When Sr2BC2N2(CN) (Cm) is calculated with DFT-PBEsol, the cell volume per atom is 16.3 Å³ per atom.
When Ca3SbBO3 (P6_3/mmc) is calculated with DFT (r2SCAN), the cell volume per atom is 18.2 Å³ per atom.
We ran r²SCAN+rVV10 on Cu4TiS4 (I-42m) and found that its cell volume per atom is 16.9 Å³ per atom.
When ScCu2Al (Fm-3m) is calculated with DFT-PBE, the cell volume per atom is 15.0 Å³ per atom.
When Rb2KFeF5 (P-42_1m) is calculated with DFT-PBEsol, the cell volume per atom is 18.0 Å³ per atom.
When CaAg (Cmcm) is calculated with DFT (r2SCAN), the cell volume per atom is 26.8 Å³ per atom. Measurements on it find a volume of 27.05 Å³/atom (diffraction).
When K7Cu2F11 (I4/mmm) is calculated with DFT (r2SCAN), the cell volume per atom is 16.3 Å³ per atom.
We ran r²SCAN+rVV10 on Ca3LuSb3 (R3c) and found that its cell volume per atom is 28.8 Å³ per atom.
When LaPt2Be3 (P6/mmm) is calculated with DFT (r2SCAN), the cell volume per atom is 15.4 Å³ per atom.
We ran DFT (r2SCAN) on ReOCl3 (P2/m) and found that its cell volume per atom is 22.4 Å³ per atom.
When CsNa2TaS4 (I-42m) is calculated with DFT (r2SCAN), the cell volume per atom is 29.6 Å³ per atom.
We ran hybrid DFT (HSE06) on LiBeAsO3 (P-1) and found that its cell volume per atom is 12.5 Å³ per atom.
We ran r²SCAN+D4 on POI3 (Pnma) and found that its cell volume per atom is 35.0 Å³ per atom.
We ran DFT (r2SCAN) on Rb2NaAuO2 (I4/mmm) and found that its cell volume per atom is 23.5 Å³ per atom.
We ran DFT (r2SCAN) on ordered Na0.5Li0.5BO2 (P2_1/c) and found that its cell volume per atom is 9.8 Å³ per atom.
We ran DFT-PBE on K2PtP2 (Cmcm) and found that its cell volume per atom is 28.7 Å³ per atom.
We ran HSEsol on vacancy-ordered double perovskite Rb2PdCl6 and found that its cell volume per atom is 26.8 Å³ per atom. In the lab, it shows a volume of 27.69 Å³/atom (diffraction).
We ran r²SCAN+rVV10 on beta-CsPbBr3 and found that its cell volume per atom is 39.5 Å³ per atom. In the lab, CsPbBr3 (Pnma) shows a volume of 39.66 Å³/atom (293 K, diffraction).
We ran DFT (r2SCAN) on BaAuGe3 (I4mm) and found that its cell volume per atom is 22.8 Å³ per atom.
We ran DFT-PBE on Mn2NiSi6 (Cmmm) (ISPIN = 1) and found that its cell volume per atom is 12.9 Å³ per atom.
We ran r²SCAN+U on NaU3O8 (R-3) and found that its cell volume per atom is 12.9 Å³ per atom.
When La5Fe3O12 (P1) is calculated with DFT-PBE, the cell volume per atom is 14.1 Å³ per atom.
We ran r²SCAN+U on Cs3FeO4 (Pba2) and found that its cell volume per atom is 43.1 Å³ per atom.
When RbTiCl3 (P-6m2) is calculated with DFT-PBE, the cell volume per atom is 27.0 Å³ per atom.